DFT results

V6Ge2C (P-62m) was studied in r2SCAN meta-GGA, where its maximum local magnetic moment equals 0.34 μB, its magnetisation μ_0M equals 0.07 T and its unsigned degree of spin polarisation at E_F equals 3 %.

CaAu2GaAs (I4mm) was studied in r2SCAN meta-GGA, where its atomic volume equals 20.6 A^3/atom.

RbSrCl3 (R-3) was studied in r2SCAN+rVV10, where its atomic volume equals 35.2 A^3/atom.

Within DFT (PBE), Zr2CS MAX phase (P63/mmc) is found to have a ΔH_f of -1.39 eV/atom.

Within DFT (PBE), Sm3Ir2Pt2Al4 (Immm) is found to have a ρ_calc of 10.30 g/cm3, an energy relative to the most stable decomposition products of 20 meV per atom and a density of states at the Fermi energy of 0.53 per eV per atom.

Within r2SCAN+rVV10, Tl5Te2Br (I4/mcm) is found to have an atomic volume of 32.8 A^3/atom.

Within DFT (PBE), pyrochlore KOs2O6 is found to have a ΔH_f of -1.21 eV/atom.

Within HSE06 hybrid DFT, HfSnCl6 (R-3) is found to have a computed direct band gap of 3.65 eV.

Dy3Pt8Sb4 (P-43m) was studied in DFT (PBE) (remark: 4f moments left out), where its total magnetic moment per atom equals 0.00 μB/atom.

Within r2SCAN meta-GGA, BaMn2N2 (P-3m1) is found to have a maximum local magnetic moment of 3.36 μB, a magnetisation μ_0M of 0.00 T, an unsigned degree of spin polarisation at E_F of 0.0 % and an energy of the lowest non-ferromagnetic order relative to the ferromagnetic state of -501 meV per magnetic atom.

Within r2SCAN+rVV10, FeCoPt2 (Imm2) is found to have a total magnetic moment per atom of 1.46 μB/atom.

Within r2SCAN meta-GGA, NaCuCo2O4 (P-3m1) is found to have a ρ_calc of 5.84 g/cm3, an energy relative to the most stable decomposition products of 1 meV per atom and an E_coh per atom of 4.57 eV/atom.

Within HSE06 hybrid DFT, SnP2Se3S3 (R3) is found to have a computed direct band gap of 1.46 eV.

Within DFT (PBE), Ba3BeS4 (I-43m) is found to have a total magnetic moment per atom of 0.00 μB/atom.

Within r2SCAN meta-GGA, Na2MgC4 (P4_2/nnm) is found to have an atomic volume of 19.1 A^3/atom.

TlRa2PaO6 (C2/m) was studied in r2SCAN meta-GGA, where its total magnetic moment per atom equals 0.00 μB/atom.

LiRhSiO4 (P4122) was studied in DFT (PBEsol), where its ΔH_f equals -2.00 eV/atom.

NbSBr (I-4m2) was studied in r2SCAN+rVV10, where its total magnetic moment per atom equals 0.00 μB/atom.

Within r2SCAN meta-GGA, KCuAlF6 (P4mm) (bands: r2scan) is found to have a W (frontier d band) of 2.07 eV, a magnitude of the largest tight-binding hopping matrix element of the frontier d bands of 0.242 eV, a number of dimensions spanned by the strong hopping paths of 2 and a spread in frontier d-orbital energies ε_d of 0.65 eV.

Within r2SCAN+U, CrMo2O8 (C2/m) is found to have a maximum local magnetic moment of 1.65 μB, a magnetisation μ_0M of 0.00 T and an energy of the lowest non-ferromagnetic order relative to the ferromagnetic state of -4 meV per magnetic atom.

Within r2SCAN meta-GGA, Na2AgF4 (P21/c) is found to have a ρ_calc of 4.03 g/cm3, an energy relative to the most stable decomposition products of -13 meV per atom and an E_coh per atom of 3.49 eV/atom.

ThP2S6 (P4_2/m) was studied in r2SCAN+rVV10, where its ρ_calc equals 3.43 g/cm3, its energy relative to the most stable decomposition products equals -47 meV per atom and its E_coh per atom equals 4.54 eV/atom.

Sr3NiH2O3 (P4/mmm) was studied in r2SCAN meta-GGA, where its atomic volume equals 13.2 A^3/atom.

Within r2SCAN+U+rVV10, TlNiCl3 (Pm-3m) is found to have a maximum local magnetic moment of 1.63 μB, a magnetisation μ_0M of 0.00 T and an energy of the lowest non-ferromagnetic order relative to the ferromagnetic state of -139 meV per magnetic atom.

Within DFT (PBE), Ca2SmPbN (P4/mmm) (remark: 4f levels left out) is found to have a computed bandgap of 0.00 eV.

LiTl (Pm-3m) was studied in r2SCAN meta-GGA, where its ρ_calc equals 8.57 g/cm3, its energy relative to the most stable decomposition products equals -26 meV per atom, its E_coh per atom equals 2.08 eV/atom and its density of states at the Fermi energy equals 0.33 per eV per atom.

Within r2SCAN+rVV10, NaAuSb (P6_3mc) is found to have a ΔH_f of -0.34 eV/atom.

K2NbH6 (P-62m) was studied in a test of r2SCAN's magnetic order (no splitting calculated), where its average altermagnetic splitting ⟨ΔE⟩ from HSE06 equals 0.000 eV.

Within r2SCAN meta-GGA, TlPbBiF6 (P3) is found to have a computed direct band gap of 4.20 eV.

Within HSE06 hybrid DFT, Cs5Zr2Br2F11 (C2/m) is found to have a computed bandgap of 5.29 eV.

When GdMg3 (Fm-3m) is measured, the volume is 24.41 Å³/atom (diffraction). Within r2SCAN meta-GGA, GdMg3 (Fm-3m) is found to have an atomic volume of 24.7 A^3/atom.

KCaBi (Pnma) (spin-restricted) was studied in r2SCAN meta-GGA, where its atomic volume equals 37.9 A^3/atom.